DFT results

ordered Zr₀.₅Ti₀.₅Te₂ (P2/m), +2% uniaxial deformation along [001], cell otherwise fixed / r2SCAN+D3(BJ) / average nearest-neighbor distance ⟨d_NN⟩ 2.815 Å / min. Ti–1NN distance 2.790 Å / longest Ti bond length in the first coordination shell 2.815 Å
HfTa₃C₃Si (R3m) / HSE06 hybrid DFT / volume 12.8 Å^3/atom
AuSn₄Sb (R-3m) / GGA-PBEsol / volume 27.4 Å^3/atom
SnGeCSi₅ (P222), +3% uniaxial deformation along [001], cell otherwise fixed / PET-MAD-S 1.6 (machine-learned potential) / strain energy per atom 7.248 meV per atom / uniaxial normal stress (compression negative) 4.088 GPa
CuInSbS₄ (Imma) / LDA+U / N(E) within ~0.4 eV of E_F 0.282 states/eV per atom
InGa₂Al₂P₅ (I-4m2) / PET-OMat-S (machine-learned potential) / lowest optical phonon frequency at Γ (imaginary shown as negative) 66.03 1/cm
NpFe₂ (Fd-3m) / GGA-PBEsol / volume 13.1 Å^3/atom [observed: volume 15.19 Å³/atom (diffraction)]
Ti₃Te₂Se (R32) / GGA-PBEsol / mass density 6.902 g cm⁻³ / average nearest-neighbor distance ⟨d_NN⟩ 2.680 Å / a-axis length 6.124 Å / length of lattice vector c 10.62 Å / average Ti-site bond length (6 nearest neighbors) 2.703 Å
HfTiVN₄ (Cmc2₁) / TM / N(E) within ~0.4 eV of E_F 0.300 states/eV per atom
CuV2Se4 (C2/m) / MACE-MPA-0 (machine-learned potential) / lowest optical phonon frequency at Γ (imaginary shown as negative) 52.87 1/cm
MgTaAu₆ (P4/mmm) / r2SCAN+SOC / N(E) within ~0.2 eV of E_F 0.563 states/eV per atom
Li₂YScTe₄ (P2/m) / PBE0 / theoretical minimum direct band gap 1.915 eV
Ag2Au5 (R-3m) / PET-OMat-S (machine-learned potential) / lowest optical phonon frequency at Γ (imaginary shown as negative) 18.74 1/cm
RuO2 (C2/m), +0.5% biaxial strain in the (001) plane / GGA-PBEsol / N(E) within ~0.2 eV of E_F 0.539 states/eV per atom / strain energy per atom 0.340 meV per atom / mean in-plane normal stress in the tension-positive convention 1.088 GPa
LiAs₃O₈ (C2/m) / GGA-PBEsol / volume 12.0 Å^3/atom
MnCoGe (P6₃/mmc) / GGA-PBEsol / N(E) within ~0.2 eV of E_F 0.795 states/eV per atom / spin polarization P close to the Fermi level -11.33 % / maximum site-projected spin moment 2.494 μ_B / MAE density (easy axis if positive) -0.314 MJ/m³ / local orbital moment on the most magnetic species 0.014 μ_B [observed: ordered moment 2.4 μB (hexagonal Ni2In-type, for Mn, NMR)]
Pt (Fm-3m) / GFN1-xTB (tight binding) / volume 17.3 Å^3/atom [observed: volume 15.09 Å³/atom (diffraction)]
ordered GaSb₀.₂₅As₀.₇₅ (Cm), -1.5% [001] uniaxial strain / B3LYP / theoretical minimum direct band gap 0.811 eV [observed: GaSb0.25As0.75 (alloy, F-43m): band gap 1.08 eV (film, 300 K, photoemission)]
Ba₂ZnP₂ (Cmc2₁) / r2SCAN meta-GGA / formation enthalpy -1.08 eV/atom
RbKNaP (P6₃mc) / DFT-LDA / formation enthalpy -0.32 eV/atom
Hg3Zn3SSe5 (P3m1) / TASK / directional harmonic mean hole mass ⟨1/m_h*⟩⁻¹ 0.316 m_0
V5S6 (P-31c) / r2SCAN meta-GGA / theoretical electronic band gap 0.00 eV
arsenopyrite-type IrN₂, ε_biax = -0.75% in the (100) plane / r2SCAN meta-GGA (remark: doubtful: two programs disagree under PBEsol) / strain energy per atom 3.242 meV per atom
CaPb₃Ge₂O₈ (C2), +1% [010] uniaxial strain / DFT-LDA / theoretical electronic band gap 2.89 eV